| crystal | symmetry | functional | remark | computed bandgap energy [eV] | measured |
|---|---|---|---|---|---|
| rubidium platinum oxide RbPtO2 | Cmcm | hybrid DFT (HSE06) | - | 1.7 | - |
| K2Pa2PuSe6 | C2/m | hybrid DFT (HSE06) | - | 0.5 | - |
| Eu(OH)2Cl | P21/m | hybrid DFT (HSE06) | - | 2.8 | - |
| LiLa(CO3)2 | C2/c | hybrid DFT (HSE06) | - | 6.9 | - |
| NiIrSb | P4/nmm | hybrid DFT (HSE06) | - | 0.0 | - |
| La3MgO | Pmmm | r²SCAN+rVV10 | - | 0.0 | - |
| strontium neodymium titanium oxide Sr3NdTi4O12 | Pm | hybrid DFT (HSE06) | 4f levels left out | 0.0 | - |
| strontium palladium phosphide Sr2Pd5P2 | P4/mmm | DFT (r2SCAN) | - | 0.0 | - |
| C9H18N4O5 | P21 | r²SCAN+rVV10 | - | 4.1 | - |
| magnesium oxide MgO | Ibam | hybrid DFT (HSE06) | - | 4.8 | MgO (Fm-3m): band gap 7.7 eV (approximate) |
| Sc-Rh-Ga compound Sc2RhGa2 | P4/mbm | DFT (r2SCAN) | - | 0.0 | - |
| Sr-Sc-Sn compound Sr3ScSn6 | R-3c | DFT (r2SCAN) | - | 0.0 | - |
| C4H3N3 | Pc | hybrid DFT (HSE06) | - | 5.4 | - |
| RbAgUSe3 | Cmcm | hybrid DFT (HSE06) | - | 1.9 | - |
| copper nickel niobium oxide Cu3Ni4NbO12 | Cm | hybrid DFT (HSE06) | - | 0.0 | - |
| LiFeP2O7 | P21 | hybrid DFT (HSE06) | - | 4.2 | optical gap 2.58 eV (single crystal, absorption edge in optical transmission) |
| Ba-Pd compound Ba2Pd17 | R-3m | DFT (r2SCAN) | - | 0.0 | - |
| copper titanium tin sulfide CuTiSn2S5 | Cmc21 | hybrid DFT (HSE06) | - | 0.0 | - |
| rubidium lithium rhodium bromide Rb2LiRhBr6 | P-3m1 | hybrid DFT (HSE06) | - | 2.8 | - |
| BaSn2P2 | R-3m | hybrid DFT (HSE06) | - | 0.2 | - |
| RaHfTeO6 | P-31c | hybrid DFT (HSE06) | - | 4.4 | - |
| Ho3Ag3Ga8 | Immm | DFT (r2SCAN) | 4f levels left out | 0.0 | - |
| Ca2Ni2Ge | Fdd2 | hybrid DFT (HSE06) | - | 0.0 | - |
| LaGdO2Br2 | P4mm | hybrid DFT (HSE06) | - | 5.4 | - |